Relaxed structures from a DFT study of ZnSe (F-43m) with P on 6.25% of the Se sites (1.4×10²¹ cm⁻³); periodic array of neutral dopants, at the undoped r2SCAN lattice

They can include metastable forms, forms that only their symmetry keeps from distorting, and reference structures, such as a clean host or a free molecule. Many lattices were held, and may come from another functional.

A doped cell (Zn16PSe15), relaxed in r2SCAN on the undoped crystal's lattice:
{"group": "I-43m", "cell": {"a": 11.333}, "sites": [["P", "2a", 0, 0, 0], ["Se", "6b", 0, 0, 0.5], ["Se", "24g", 0.0008, 0.2492, 0.7508], ["Zn", "8c", 0.1177, 0.1177, 0.8823], ["Zn", "24g", 0.1255, 0.1255, 0.3742]]}
